Calculated properties

CaSiF6 (space group R-3) | PBE0 | calculated minimum vertical band gap: 10.54 eV | median of the optical transition energies: 20.21 eV
rubidium thallium gold iodide RbTlAu$_{2}$I$_{4}$ (space group I222) | GAM | calculated minimum vertical band gap: 2.871 eV
potassium tin oxide K$_{2}$Sn$_{2}$O$_{5}$ (space group C2/m) | B3LYP | calculated minimum vertical band gap: 3.193 eV | median of the optical transition energies: 10.53 eV
C28H32HgO9 (space group C2) | HSE06+D3 | calculated minimum vertical band gap: 3.173 eV
In$_{3}$Al$_{2}$Ga$_{2}$P$_{2}$As$_{5}$ (space group Cm) | r2SCAN+D3(BJ)-ATM | calculated minimum vertical band gap: 1.190 eV
C$_{10}$H$_{10}$Cl$_{2}$N$_{2}$Pd (space group C2/m) | revM06 | calculated minimum vertical band gap: 5.892 eV
Mg3In2O6 (space group R3m) | evGW@r2SCAN | calculated minimum vertical band gap: 3.882 eV
MgGeN$_{2}$ (space group Cm) | GW (G₀W₀@HSE06) | calculated minimum vertical band gap: 3.468 eV [lab value: MgGeN2 (Pna21): band gap 4.28 eV (film, optical transmittance)]